DFT (PBEsol) run on Gd2Rh3Al (R-3m), at 5 GPa finished: a = 5.514 angstrom, unit-cell parameter c = 11.57 angstrom, ρ_calc = 10.63 g/cc, avg. NN distance rNN = 2.617 angstrom, shortest Rh–neighbor distance in the first coordination shell = 2.500 angstrom, longest center-to-vertex distance in the Rh coordination polyhedron = 3.134 angstrom
DFT (r2SCAN) run on Ni8PdAuSn2 (P-1), at 5 GPa finished: a = 4.480 angstrom, unit cell dimension b = 5.936 angstrom, unit-cell parameter c = 6.461 angstrom, ρ_calc = 11.12 g/cc, avg. NN distance rNN = 2.542 angstrom, shortest Au–neighbor distance in the first coordination shell = 2.569 angstrom
DFT (r2SCAN) run on orthorhombic CoTe5 (Cmmm) finished: a = 3.932 angstrom, unit cell dimension b = 15.46 angstrom, unit-cell parameter c = 5.890 angstrom, ρ_calc = 6.464 g/cc, avg. NN distance rNN = 2.781 angstrom
DFT (r2SCAN) run on tetragonal HfTi4N5 (I4/mmm) finished: a = 3.045 angstrom, unit-cell parameter c = 21.56 angstrom, ρ_calc = 7.309 g/cc, avg. NN distance rNN = 2.100 angstrom, shortest Ti–neighbor distance in the first coordination shell = 2.065 angstrom, longest center-to-vertex distance in the Ti coordination polyhedron = 2.279 angstrom
DFT (PBEsol) run on orthorhombic Fe7Ni (Pmmm), (100) biaxial strain, ε = +1% finished: a = 2.771 angstrom, unit cell dimension b = 3.993 angstrom, unit-cell parameter c = 7.999 angstrom, ρ_calc = 8.436 g/cc, avg. NN distance rNN = 2.424 angstrom, shortest Ni–neighbor distance in the first coordination shell = 2.430 angstrom
DFT (r2SCAN) run on tetragonal TiMo2Al2 (P4/mbm) finished: a = 6.753 angstrom, unit-cell parameter c = 3.391 angstrom, ρ_calc = 6.309 g/cc, avg. NN distance rNN = 2.527 angstrom
DFT (PBEsol) run on Ba2DyBiO6 (Fm-3m), at 4 GPa finished: a = 8.502 angstrom, ρ_calc = 8.020 g/cc, avg. NN distance rNN = 2.289 angstrom, shortest Ba–neighbor distance in the first coordination shell = 3.006 angstrom, longest center-to-vertex distance in the Ba coordination polyhedron = 3.006 angstrom, relative change in volume ΔV/V0 = -2.934 %; vs experiment: Ba2DyBiO6 (Fm-3m) at ambient pressure: a = 8.583 Å (diffraction)
DFT (r2SCAN) run on orthorhombic Mg3PdAu5Zn3 (Imm2), uniaxial [100] strain of +1.5% finished: a = 4.537 angstrom, unit cell dimension b = 13.50 angstrom, unit-cell parameter c = 6.342 angstrom, ρ_calc = 11.63 g/cc, avg. NN distance rNN = 2.719 angstrom, shortest Pd–neighbor distance in the first coordination shell = 2.697 angstrom
DFT (PBE) run on hexagonal DyY9FeIn3 (P63/mmc) finished: a = 9.727 angstrom, unit-cell parameter c = 9.704 angstrom
DFT (r2SCAN) run on monoclinic Sn5SiC4 (Cm), under 4 GPa pressure finished: a = 10.35 angstrom, unit cell dimension b = 3.472 angstrom, unit-cell parameter c = 9.726 angstrom, ρ_calc = 6.718 g/cc, avg. NN distance rNN = 2.029 angstrom, shortest Si–neighbor distance in the first coordination shell = 2.756 angstrom
DFT (r2SCAN) run on LaSn2BiO6 (R-3), +0.5% uniaxial strain along [11-20] finished: a = 6.414 angstrom, unit-cell parameter c = 14.00 angstrom, ρ_calc = 6.774 g/cc, avg. NN distance rNN = 2.175 angstrom, shortest Sn–neighbor distance in the first coordination shell = 2.229 angstrom, longest center-to-vertex distance in the Sn coordination polyhedron = 2.241 angstrom
r²SCAN+D3(BJ) run on monoclinic Zr2VS4Te2 (Cm) finished: a = 14.13 angstrom, unit cell dimension b = 3.614 angstrom, unit-cell parameter c = 9.469 angstrom, ρ_calc = 4.551 g/cc, avg. NN distance rNN = 2.550 angstrom, interaxial angle β in the conventional cell = 111.4 deg
DFT (r2SCAN) run on dhcp Al finished: a = 2.818 angstrom, unit-cell parameter c = 9.262 angstrom, ρ_calc = 2.813 g/cc, avg. NN distance rNN = 2.818 angstrom, shortest Al–neighbor distance in the first coordination shell = 2.818 angstrom, longest center-to-vertex distance in the Al coordination polyhedron = 2.830 angstrom; vs experiment: Al (phase not stated): density 2.7 g/cm³ (293 K, cubic)
HSE06+D3 run on C16H11BrO (P21/c), at 1 GPa finished: a = 8.943 angstrom, unit cell dimension b = 7.937 angstrom, unit-cell parameter c = 17.19 angstrom, ρ_calc = 1.743 g/cc, avg. NN distance rNN = 1.175 angstrom, shortest H–neighbor distance in the first coordination shell = 1.080 angstrom
DFT (r2SCAN) run on monoclinic HfTi2PdNi3P4 (Pm), (001) biaxial strain, ε = -2% finished: a = 6.030 angstrom, unit cell dimension b = 3.550 angstrom, unit-cell parameter c = 7.095 angstrom, ρ_calc = 7.441 g/cc, avg. NN distance rNN = 2.323 angstrom, shortest Pd–neighbor distance in the first coordination shell = 2.317 angstrom
DFT (PBEsol) run on CaCrRh2 (P4/mmm), at 3 GPa finished: a = 2.936 angstrom, unit-cell parameter c = 7.189 angstrom, ρ_calc = 7.980 g/cc, avg. NN distance rNN = 2.631 angstrom, shortest Cr–neighbor distance in the first coordination shell = 2.529 angstrom, longest center-to-vertex distance in the Cr coordination polyhedron = 2.529 angstrom
DFT (r2SCAN) run on 4H-Ge (P63/mmc), uniaxial [0001] strain of +3% finished: a = 3.992 angstrom, unit-cell parameter c = 13.54 angstrom, ρ_calc = 5.164 g/cc, avg. NN distance rNN = 2.464 angstrom, shortest Ge–neighbor distance in the first coordination shell = 2.464 angstrom, longest center-to-vertex distance in the Ge coordination polyhedron = 2.525 angstrom; vs experiment: unstrained Ge (4-layer polytype, P63/mmc): a = 3.99, c = 13.107 Å (powder X-ray diffraction refinement); unstrained Ge (Fd-3m): density 5.3 g/cm³
DFT (r2SCAN) run on B2 CoGa, under 5 GPa pressure finished: a = 2.822 angstrom, ρ_calc = 9.507 g/cc, avg. NN distance rNN = 2.444 angstrom, shortest Ga–neighbor distance in the first coordination shell = 2.444 angstrom, longest center-to-vertex distance in the Ga coordination polyhedron = 2.444 angstrom, relative change in volume ΔV/V0 = -2.317 %; vs experiment: CoGa (B2, Pm-3m) at ambient pressure: a = 2.875 Å
r²SCAN+D3(BJ) run on monoclinic Si2HCl5 (P21/c), under 1.5 GPa pressure finished: a = 6.892 angstrom, unit cell dimension b = 11.97 angstrom, unit-cell parameter c = 9.293 angstrom, ρ_calc = 2.121 g/cc, avg. NN distance rNN = 1.893 angstrom, shortest Cl–neighbor distance in the first coordination shell = 2.029 angstrom
HSE06+D3 run on orthorhombic PSF3 (Pmn21) finished: a = 6.825 angstrom, unit cell dimension b = 5.991 angstrom, unit-cell parameter c = 4.855 angstrom, ρ_calc = 2.008 g/cc, avg. NN distance rNN = 1.602 angstrom, shortest S–neighbor distance in the first coordination shell = 1.859 angstrom
DFT (r2SCAN) run on wollastonite-type CaGeO3, (001) biaxial strain, ε = +2.4% finished: a = 7.495 angstrom, unit cell dimension b = 7.740 angstrom, unit-cell parameter c = 8.022 angstrom, ρ_calc = 3.559 g/cc, avg. NN distance rNN = 1.866 angstrom, shortest Ge–neighbor distance in the first coordination shell = 1.712 angstrom; vs experiment: CaGeO3 (P-1): a = 7.292 Å (crystal structure refinement, on the paper's own axes); unstrained CaGeO3 (wollastonite type, P-1): density 3.75 g/cm³
hybrid DFT (HSE06) run on orthorhombic InS (Pnnm), uniaxial [100] strain of +1.5% finished: a = 4.954 angstrom, unit cell dimension b = 10.53 angstrom, unit-cell parameter c = 3.948 angstrom, ρ_calc = 4.739 g/cc, avg. NN distance rNN = 2.517 angstrom, shortest In–neighbor distance in the first coordination shell = 2.517 angstrom; vs experiment: InS (orthorhombic, Pnnm): a = 4.451, b = 10.65, c = 3.946 Å (single crystal, 275 K, single-crystal X-ray diffraction, on the paper's own axes); unstrained InS (Pnnm): density 5.18 g/cm³
DFT (r2SCAN) run on tetragonal ScZr4TiGe4 (P4/m) finished: a = 7.075 angstrom, unit-cell parameter c = 3.799 angstrom, ρ_calc = 6.534 g/cc, avg. NN distance rNN = 2.709 angstrom
DFT (r2SCAN) run on rhombohedral ScZrP2 (R-3m), uniaxial [0001] strain of +2.4% finished: a = 3.716 angstrom, unit-cell parameter c = 18.86 angstrom, ρ_calc = 4.376 g/cc, avg. NN distance rNN = 2.659 angstrom, shortest P–neighbor distance in the first coordination shell = 2.658 angstrom, longest center-to-vertex distance in the P coordination polyhedron = 2.661 angstrom
DFT (r2SCAN) run on monoclinic C13H11Br2N2Sb (Cm), (001) biaxial strain, ε = -0.8% finished: a = 7.950 angstrom, unit cell dimension b = 16.45 angstrom, unit-cell parameter c = 5.802 angstrom, ρ_calc = 2.105 g/cc, avg. NN distance rNN = 1.292 angstrom, shortest Br–neighbor distance in the first coordination shell = 2.737 angstrom; vs experiment: C13H11Br2N2Sb (Cm): a = 7.781, b = 16.546, c = 5.573 Å (single crystal, 120 K, single-crystal X-ray diffraction, on the paper's own axes)
DFT (r2SCAN) run on V4Pd (Fmmm), at 4 GPa finished: a = 3.077 angstrom, unit cell dimension b = 4.253 angstrom, unit-cell parameter c = 20.34 angstrom, ρ_calc = 7.743 g/cc, avg. NN distance rNN = 2.509 angstrom, shortest V–neighbor distance in the first coordination shell = 2.480 angstrom
hybrid DFT (HSE06) run on CdAlF5 (Immm) finished: a = 3.656 angstrom, unit cell dimension b = 6.470 angstrom, unit-cell parameter c = 7.870 angstrom, ρ_calc = 4.182 g/cc, avg. NN distance rNN = 1.852 angstrom
r²SCAN+D3(BJ) run on TaW2S2Se4 (P3m1), at 4 GPa finished: a = 3.266 angstrom, unit-cell parameter c = 18.79 angstrom, ρ_calc = 8.888 g/cc, avg. NN distance rNN = 2.491 angstrom, shortest S–neighbor distance in the first coordination shell = 2.443 angstrom, longest center-to-vertex distance in the S coordination polyhedron = 2.449 angstrom
hybrid DFT (HSE06) run on LiNbO3-type ZnPbO3 (R3c) finished: a = 5.411 angstrom, unit-cell parameter c = 14.38 angstrom, ρ_calc = 8.762 g/cc, avg. NN distance rNN = 2.045 angstrom; vs experiment: a = 5.416, c = 14.332 Å (powder, synchrotron X-ray diffraction)
DFT (r2SCAN) run on AgCd2GaSe4 (Cm), +2% biaxial strain in the (010) plane finished: a = 15.75 angstrom, unit cell dimension b = 4.113 angstrom, unit-cell parameter c = 7.557 angstrom, ρ_calc = 5.424 g/cc, avg. NN distance rNN = 2.525 angstrom, shortest Ga–neighbor distance in the first coordination shell = 2.389 angstrom; vs experiment: unstrained AgCd2GaSe4 (orthorhombic wurtzite superstructure): density 5.763 g/cm³ (calculated from lattice parameters)
DFT (r2SCAN) run on hexagonal YNi4B (P6/mmm) finished: a = 4.950 angstrom, unit-cell parameter c = 6.880 angstrom, ρ_calc = 7.608 g/cc, avg. NN distance rNN = 2.236 angstrom, shortest B–neighbor distance in the first coordination shell = 2.023 angstrom, longest center-to-vertex distance in the B coordination polyhedron = 2.023 angstrom
HSE06+D3 run on rhombohedral AsCl3 (R-3), under 3 GPa pressure finished: a = 6.171 angstrom, unit-cell parameter c = 18.29 angstrom, ρ_calc = 2.994 g/cc, avg. NN distance rNN = 2.194 angstrom, shortest As–neighbor distance in the first coordination shell = 2.194 angstrom, longest center-to-vertex distance in the As coordination polyhedron = 2.194 angstrom